DFT results

Calculations on ZnTe with As impurities at 10^19.25 cm⁻³, grown at 700 °C under conditions corresponding to 0.5 on a scale from anion-poor (0) to anion-rich (1) with r²SCAN (remark: an upper limit) yield a log₁₀ of the concentration of compensating charges in cm⁻³ of 12.
Calculations on cubic pyrochlore Bi2Ti2O7 with r2SCAN yield a mean atomic volume of 12.5 Å3/atom.
With r²SCAN+rVV10, we obtain for TaOI2 (space group C2/m, monoclinic) a magnetization M of 0.00 μB/atom.
With PBE, we obtain for Cu3Sb4S8 (space group Pm, monoclinic) a mass per unit volume of 4.55 g/cm³, an energy relative to competing phases of 28 meV per atom, a cohesive energy (E_coh) of 3.28 eV/atom and a DOS at the Fermi level of 0.44 per eV per atom.
With r2SCAN, we obtain for the (100) surface of RaBaPd2P2 (space group P21, monoclinic) a γ_surf of 0.73 J/m².
Calculations on Ca6Sn2ON (space group Fm-3m, cubic) with r2SCAN yield a calculated VBM–CBM gap of 0.00 eV.
Calculations on Zn4B6O12S (space group I-43m, cubic) with r²SCAN+rVV10 yield a mean atomic volume of 9.6 Å3/atom. When it is measured, the volume is 9.67 Å³/atom (40 K, diffraction).
With PBEsol, we obtain for Si: the Si(001) surface with 2 C and 1 O added, structure dbc1fb an energy relative to the initial configuration of -1.24 eV.
Calculations on TaRh2B (space group Pnma) with r2SCAN yield a shear elastic modulus of 76 GPa and a Young's modulus of 210 GPa.
With r2SCAN, we obtain for CaYPd2 (space group P1, triclinic) a mean atomic volume of 23.4 Å3/atom.
With r2SCAN, we obtain for the (11-23) surface of TbNi12B6 (space group R-3m, rhombohedral) (no spin) a workfunction of 4.88 eV.
Calculations on LaThN2 (space group R-3m, rhombohedral) with PBE yield a ΔHf of -1.47 eV/atom.
Calculations on the (001) surface of stannite-type Cu2CdSnTe4 with r²SCAN+rVV10 yield a depth of the conduction band minimum below the vacuum level in semilocal DFT of 4.35 eV and a semi-local DFT ionization potential (IP) of 4.69 eV.
With r2SCAN, we obtain for GdPt3Ge (space group P4mm, tetragonal) a magnetization M of 0.00 μB/atom.
With r2SCAN, we obtain for LaIrCu4 (space group Cmmm) a mass per unit volume of 10.36 g/cm³, an energy relative to competing phases of -23 meV per atom, a cohesive energy (E_coh) of 4.74 eV/atom and a DOS at the Fermi level of 0.30 per eV per atom.
With optB86b-vdW, we obtain for BaAs4O6S (space group P6/mmm) a mass per unit volume of 4.79 g/cm³.
With G₀W₀@r²SCAN, we obtain for 2H-AuAlO2 (start: r²SCAN) a minimum over k of Ec(k) − Ev(k) in r2SCAN-based G0W0 of 2.72 eV and a lowest direct bandgap relative to the fundamental bandgap (one-shot GW from r2SCAN) of 0.82 eV.
With r2SCAN, we obtain for the (10-12) surface of Pr3Al4Si6 (space group P-3m1, trigonal) a γ_surf of 0.84 J/m².
With r2SCAN, we obtain for CaHf4Pd3 (space group P4/mmm, tetragonal) a mass per unit volume of 11.17 g/cm³, an energy relative to competing phases of 5 meV per atom, a cohesive energy (E_coh) of 5.55 eV/atom and a DOS at the Fermi level of 0.65 per eV per atom.
With r2SCAN, we obtain for YRu2P2 (space group I4/mmm, tetragonal) a ΔHf of -1.13 eV/atom.
Calculations on the (0001) surface of KTh4As5 (space group R-3m, rhombohedral) (another cut) with r2SCAN yield a γ_surf of 0.75 J/m².
With HSE06, we obtain for RbI5 (space group Cc, monoclinic) a calculated VBM–CBM gap of 2.15 eV.
Calculations on CuBe2GaTe4 (space group I-4, tetragonal) with HSE06+D3 yield a calculated direct gap Eg^dir of 1.90 eV, a mass per unit volume of 5.83 g/cm³ and an energy relative to competing phases of 11 meV per atom.
Calculations on the (001) surface of LaTcSi (space group P4/nmm) with r2SCAN yield a workfunction of 2.00 eV.